{"compound": "NaCrTeS₄", "space_group": "P2/m", "method": "DFT (PBE)", "remark": "doubtful", "electron band mass [m_0]": 0.39}
{"compound": "HfSnO₄", "space_group": "Pmmn", "system": "P = 8 GPa", "method": "MACE-MPA-0+D3(BJ) (machine-learned potential)", "mean atomic volume [A^3/atom]": 10.7}
{"compound": "KGaSe2", "space_group": "I-42d", "method": "r2SCAN meta-GGA", "unit-cell parameter a [Å]": 7.276, "lattice parameter c [Å]": 8.718, "crystal density [g/cc]": 3.839, "mean nearest-neighbour distance [Å]": 2.628, "shortest Ga nearest-neighbour distance [Å]": 2.417, "distance from Ga to its farthest first-shell neighbor [Å]": 2.417}
{"compound": "BaIn₄Sn₃", "space_group": "P4/mmm", "method": "DFT (PBE)", "near-Fermi-level density of states (DOS, window half-width ≈ 0.2 eV) [states/eV per atom]": 0.565}
{"compound": "Ca2Si2AsP2Br3", "space_group": "Cm", "method": "MACE-MPA-0 (machine-learned potential)", "formation energy from the elements [eV per atom]": -0.73}
{"compound": "ordered Ga₀.₆Al₀.₄N", "space_group": "R3m", "method": "r2SCAN+D4", "calculated smallest valence-to-conduction band gap at the same k-point [eV]": 2.849, "experimental value": "Ga0.6Al0.4N (alloy, wurtzite, P63mc): band gap = 4.22 eV (film, 295 K, optical transmission)"}
{"compound": "SnHfSiO₆", "space_group": "P2", "system": "uniaxial [010] strain of +3%", "method": "DFT-LDA", "unit-cell parameter a [Å]": 5.477, "b-axis length [Å]": 6.469, "lattice parameter c [Å]": 5.607, "crystal density [g/cc]": 3.957, "mean nearest-neighbour distance [Å]": 1.752, "shortest O nearest-neighbour distance [Å]": 1.619}
{"compound": "Nb₂W₃C₂N₃", "space_group": "P-6m2", "system": "(0001) plane strained biaxially by -1%", "method": "RPBE", "calculated bandgap energy [eV]": 0.00}